{"compound": "monoclinic As4MnRu", "space_group": "P2/m, no. 10", "method": "MACE-MPA-0 (machine-learned potential)", "atomic volume [Å3/atom]": 16.9}
{"compound": "orthorhombic AsNiSc2", "space_group": "Amm2, no. 38", "system": "-3% biaxial strain in the (001) plane", "method": "PET-OMat-S (machine-learned potential)", "atomic volume [Å3/atom]": 17.2}
{"compound": "trigonal C2Sc3", "space_group": "P-3m1, no. 164", "system": "at 10 GPa", "method": "MS1", "atomic volume [Å3/atom]": 14.1}
{"compound": "monoclinic BiLaNa2S4", "space_group": "P2/m, no. 10", "method": "SevenNet-l3i5 (machine-learned potential)", "atomic volume [Å3/atom]": 25.2}
{"compound": "hexagonal CsNdS2", "space_group": "P6_3/mmc, no. 194", "system": "-3% biaxial strain in the (0001) plane", "method": "PBEsol+U", "atomic volume [Å3/atom]": 28.7}
{"compound": "orthorhombic GaH4InK2", "space_group": "Amm2, no. 38", "method": "DFT-PBEsol", "remark": "doubtful: two programs disagree under PBEsol", "atomic volume [Å3/atom]": 19.3}
{"compound": "rhombohedral Bi2Se6Sr3", "space_group": "R-3m, no. 166", "method": "rev-vdW-DF2", "atomic volume [Å3/atom]": 30.4}
{"compound": "tetragonal Hg3SeTe2", "space_group": "I-4m2, no. 119", "method": "BLYP", "atomic volume [Å3/atom]": 37.9}
{"compound": "trigonal GeIKO6", "space_group": "P312, no. 149", "method": "r2SCAN+D3(BJ)", "atomic volume [Å3/atom]": 14.5}
{"compound": "TaSnSe2", "space_group": "P-6m2", "method": "MACE-MPA-0 (machine-learned potential)", "atomic volume [Å3/atom]": 24.1}
{"compound": "tetragonal Cu2HfS4Zn", "space_group": "I-42m, no. 121", "method": "DFT-r2SCAN", "atomic volume [Å3/atom]": 19.7}
{"compound": "Ca3At2I4", "space_group": "P-1", "method": "rVV10", "atomic volume [Å3/atom]": 41.1}
{"compound": "tetragonal LaOsSc", "space_group": "P4/nmm, no. 129", "method": "MS-B86bl", "atomic volume [Å3/atom]": 23.4}
{"compound": "rhombohedral LiN3", "space_group": "R-3m, no. 166", "method": "PET-OMat-S (machine-learned potential)", "atomic volume [Å3/atom]": 11.3}
{"compound": "tetragonal AgAlSnTe4", "space_group": "I-4, no. 82", "method": "DFT (LDA)", "atomic volume [Å3/atom]": 31.5}
{"compound": "SrGeBr", "space_group": "R-3m", "method": "DFT-r2SCAN", "atomic volume [Å3/atom]": 31.2}
{"compound": "Ga2Al2BSb5", "space_group": "R3m", "method": "r2SCAN+rVV10", "atomic volume [Å3/atom]": 26.7}
{"compound": "tetragonal PSiW2", "space_group": "P4mm, no. 99", "method": "r2SCAN+rVV10", "atomic volume [Å3/atom]": 13.8}
{"compound": "monoclinic S3Sn2Te", "space_group": "C2/m, no. 12", "method": "r2SCAN+D3(BJ)", "atomic volume [Å3/atom]": 26.5}
{"compound": "trigonal HgMg2Te8Zn5", "space_group": "P3m1, no. 156", "method": "PBEsol+D3(BJ)", "atomic volume [Å3/atom]": 29.7}
{"compound": "VCuPd2", "space_group": "P4/mmm", "method": "DFT-HSE06", "atomic volume [Å3/atom]": 13.6}
{"compound": "orthorhombic Si3Sn", "space_group": "Pmmn, no. 59", "system": "-4.5% uniaxial strain along [010]", "method": "PET-OMat-S (machine-learned potential)", "atomic volume [Å3/atom]": 23.2}
{"compound": "rhombohedral As2LaPd", "space_group": "R-3m, no. 166", "method": "DFT-r2SCAN", "remark": "doubtful: it relaxed to a cell whose proportions differ from the given one's by over 8%", "atomic volume [Å3/atom]": 21.6}
{"compound": "YCo3B2", "space_group": "P6/mmm", "method": "PET-OMat-S (machine-learned potential)", "atomic volume [Å3/atom]": 10.9, "experiment": "volume = 11.11 Å³/atom (diffraction)"}
{"compound": "Ce2TiAlO6", "space_group": "R-3", "method": "MACE-MPA-0 (machine-learned potential)", "atomic volume [Å3/atom]": 11.5}
{"compound": "Pb3ZnS2Se2", "space_group": "R3m", "method": "SevenNet-0 (machine-learned potential)", "atomic volume [Å3/atom]": 26.5}
{"compound": "orthorhombic AuGaNi2", "space_group": "Cmmm, no. 65", "method": "DFT-r2SCAN", "atomic volume [Å3/atom]": 13.1}
{"compound": "monoclinic Hg2Rb2SnTe4", "space_group": "C2/m, no. 12", "method": "DFT-r2SCAN", "atomic volume [Å3/atom]": 36.8}
{"compound": "tetragonal AlW", "space_group": "P4/nmm, no. 129", "method": "DFT-PBEsol", "atomic volume [Å3/atom]": 15.2}
{"compound": "LaMnBiO6", "space_group": "P312", "method": "DFT-PBEsol", "remark": "not the ground state", "atomic volume [Å3/atom]": 13.7}
{"compound": "rutile SnO2", "space_group": "P42/mnm", "method": "PET-OMat-S (machine-learned potential)", "atomic volume [Å3/atom]": 12.6, "experiment": "volume = 11.92 Å³/atom (diffraction)"}
{"compound": "orthorhombic Cl2OTe", "space_group": "Pca2_1, no. 29", "method": "rVV10", "atomic volume [Å3/atom]": 22.5}